CuHgBe2InTe5 (C2)
functional: HSE06
theoretical bandgap energy: 1.69 eV

Pt4AlSnGe2 (Cmc2_1)
functional: r2SCAN
magnetization M: 0.00 μ_B/atom

LaNiSi2 (Cmcm), (001)-oriented surface, spin-unpolarized
functional: r2SCAN
WF: 3.73 eV

BaPbTi2O6 (I4mm), (001)-oriented surface
functional: r2SCAN
remark: may be polar
surface energy σ: 0.88 J/m^2

Mg3HgTe4 (P-43m), (331) surface
functional: r²SCAN+rVV10
surface energy σ: 0.50 J/m^2

BeZrN2 (P3m1)
functional: r2SCAN
crystal density: 5.00 g/cc
E_hull (compound itself excluded from the hull): 186 meV atom⁻¹
cohesive energy: 6.13 eV atom⁻¹

NdSb5O12 (R-3m)
functional: r2SCAN
E_f: -1.86 eV atom⁻¹

GaS (C2/c)
functional: r²SCAN+rVV10
average volume per atom: 23.2 Å³/atom
observed: GaS (P63/mmc): volume 21.57 Å³/atom (diffraction)

iron orthotantalate (FeTaO4) (C2/m)
functional: r²SCAN+U
lowest formation energy of an AB + BA antisite defect pair: 1.09 eV

Ti10Cd2PbB16 (P3m1)
functional: PBEsol
E_f: -0.92 eV atom⁻¹

TaO(BO3) (Imma)
functional: r²SCAN+rVV10
average volume per atom: 13.1 Å³/atom
observed: TaO(BO3) (I41/amd): volume 8.82 Å³/atom (diffraction)

BaSrSF2 (P3m1)
functional: r²SCAN+U ΔSCF
Stokes shift energy of trivalent cerium: 0.31 eV

Sn6SiO8 (P6_3mc)
functional: HSE06
magnetization M: 0.00 μ_B/atom

ZnNiF6 (R-3)
functional: HSE06
theoretical bandgap energy: 3.72 eV

La7IrO12 (R-3), (0001) surface
functional: r2SCAN
surface energy σ: 0.89 J/m^2

Mn4FeCo3 (Immm), (015) surface
functional: r2SCAN
surface energy σ: 2.27 J/m^2

W3NiGa2C (Fd-3m)
functional: PBEsol
average volume per atom: 12.6 Å³/atom

Zr4Mn3Fe3Ni2 (P-6m2)
functional: r2SCAN
crystal density: 7.33 g/cc
E_hull (compound itself excluded from the hull): 51 meV atom⁻¹
cohesive energy: 4.85 eV atom⁻¹
DOS at EF: 0.69 per eV per atom

BiCrO3 (R3c), ion: Cu, by: interstitial, directions: 1
functional: a search for hops corrected in HSE06 (with a learned potential, which alone relaxed some or all structures)
HSE06 diffusion barrier for interstitial copper along the most favourable path: 1.29 eV

BaPdSe (P213)
functional: HSE06
theoretical bandgap energy: 1.16 eV

Ni8P (Cmmm), (010) surface
functional: LDA
WF: 5.41 eV

LiSr7Ir16O48 (Cm), (20-1)-oriented surface
functional: r2SCAN
surface energy σ: 0.75 J/m^2

(CO2)3(BCl3) (P1)
functional: r²SCAN+rVV10
average volume per atom: 18.3 Å³/atom

RbLa4InTe4 (C2/m)
functional: r²SCAN+rVV10
modulus of rigidity (G): 21 GPa
Young's modulus: 53 GPa